Calculated properties

IrSn4 (P3121); PET-OMat-S (machine-learned potential) (remark: without LO-TO splitting); highest zone-center phonon: 170 cm-1
CaMg₂MnSe₄ (Fmmm); r2SCAN; volume: 21.9 Å³/atom
TaTi₃Si₄C₈ (R3m), P = 6 GPa; r2SCAN; density of states within about 0.4 eV of the Fermi level: 0.162 states/eV per atom
Al₆N₅As (R3); SevenNet-l3i5 (machine-learned potential) (remark: without LO-TO splitting); highest zone-center phonon: 644 cm-1
CuPd₄Se (C2/m); vdW-DF-cx; density of states within about 0.2 eV of the Fermi level: 0.635 states/eV per atom
YNbSe4 (C2/c); MACE-MPA-0 (machine-learned potential); lowest optical phonon at the zone centre (negative if imaginary): -26.54 cm⁻¹
SrSn₃Ti₄O₁₂ (Amm2); PET-OMat-S (machine-learned potential); volume: 14.1 Å³/atom
Ru₂CuAl₆ (C2/m), ordered, space group Immm; rev-vdW-DF2; density of states within about 0.4 eV of the Fermi level: 0.477 states/eV per atom
Cu₂Se₃ (Immm); MACE-MPA-0 (machine-learned potential); formation energy: 0.04 eV/atom
Hg₂Zn₂S₃Te (Cm); SevenNet-l3i5 (machine-learned potential); formation energy: -0.39 eV/atom
MnFeGe (P6₃/mmc); PBEsol; lattice constant a: 4.044 Å; lattice constant c: 4.952 Å; density: 8.684 g/cm³; mean distance to the nearest neighbour: 2.382 Å; shortest distance from Fe to its first shell of neighbours: 2.335 Å; longest distance from Fe to its first shell of neighbours: 2.643 Å [experiment: a = 4.104, c = 5.223 Å (MnGeNi type, hexagonal)]
InAl₄N₂As₃ (R3m), constrained to the InGa₄N₂As₃ lattice; HSE06; computed band gap: 0.00 eV
CaYLi2In2 (P-3m1); PBEsol; lowest optical phonon at the zone centre (negative if imaginary): 77.05 cm⁻¹
RbIBr₂ (R3̄m), -1.2% uniaxial strain parallel to [0001]; PBEsol; computed band gap: 1.97 eV
rock-salt YSe, -1.6% uniaxial strain parallel to [001]; PBEsol; volume: 22.7 Å³/atom [experiment: unstrained YSe (Fm-3m): volume 23.76 Å³/atom (diffraction)]
HfNi₄Au (F4̄3m); LDA; volume: 12.3 Å³/atom